Simulation summary

Within PBEsol, SrTa2SO5 in Cm is found to have a Debye temperature from elastic wave velocities of 314.1 K.
magnesium telluride in No. 216 was studied in vdW-DF, where its calculated minimum direct band gap equals 2.516 eV. When MgTe (F-43m) is measured, the band gap is 3.6 eV.
Within LDA, BaPdLi2 intermetallic in No. 166 (at the lattice parameters of BaPdAg2) is found to have a lowest Γ-point phonon frequency excluding acoustic modes (imaginary reported as negative) of -25.30 cm-1.
Within PBEsol+D3(BJ), ordered Cd0.75Hg0.25Te in No. 160 (+2.25% strain along the [1-100] axis, no transverse cell relaxation) is found to have a calculated energy band gap of 0.30 eV. Experimentally, Cd0.75Hg0.25Te (alloy, F-43m) has an optical gap of 1.03 eV (film, electrodeposited, annealed at 300 C, optical absorption).